Measurements on unstrained Ti2N (I41/amd) find a volume of 12.58 Å³/atom (diffraction). According to PBEsol, delta′-Ti2N (+1% biaxial strain in the (100) plane) has an average volume per atom of 13 Å³/atom.
According to SevenNet-l3i5 (machine-learned potential), CaAgGe [P-62m] has an average volume per atom of 22 Å³/atom.